How well do first-principles methods describe CaTl3 (Pm-3m)?

### Volume
| source | value | notes |
|---|---|---|
| PET-OMat-S (machine-learned potential) | 29.23 Å³/atom | calculated |
| r2SCAN+rVV10 | 27.31 Å³/atom | calculated |
| CHGNet 0.3.0 (machine-learned potential) | 29.08 Å³/atom | calculated |
| LDA | 25.55 Å³/atom | calculated |
| r2SCAN | 28.05 Å³/atom | calculated |
| PBEsol | 27.03 Å³/atom | calculated |
| PBE | 29.34 Å³/atom | calculated |
| MACE-MPA-0 (machine-learned potential) | 29.05 Å³/atom | calculated |
| PET-OMAD-S (machine-learned potential) | 26.98 Å³/atom | calculated |
| experiment | 27.54 Å³/atom | diffraction |

### Superconducting temperature
| source | value | notes |
|---|---|---|
| anisotropic Eliashberg theory in PBEsol | 1.9 K | calculated |
| isotropic Eliashberg theory in PBEsol | 1.9 K | calculated |
| experiment | 2.04 K | L1_2 |

### Band gap
| source | value | notes |
|---|---|---|
| r2SCAN+SOC | 0.00 eV | calculated |
| r2SCAN | 0.00 eV | calculated |
| r2SCAN+rVV10 | 0.00 eV | calculated |
| mBEEF | 0.00 eV | calculated |
| HISS | 0.00 eV | calculated |
| PBEsol | 0.00 eV | calculated |
| vdW-DF-C09 | 0.00 eV | calculated |
| rMS-RPBEl | 0.00 eV | calculated |
| HSE06 | 0.00 eV | calculated |
| PBE | 0.00 eV | calculated |
| LDA | 0.00 eV | calculated |
| experiment | 0 eV | a metal, no gap |

### Lattice constant a
| source | value | notes |
|---|---|---|
| PBEsol | 4.753 Å | calculated |
| r2SCAN | 4.823 Å | calculated |
| PBE | 4.896 Å | calculated |
| experiment | 4.79 Å | L1_2 |
| experiment | 4.796 Å | L1_2 |
| experiment | 4.794 Å | cubic |
| experiment | 4.804 Å | ordered Cu3Au type |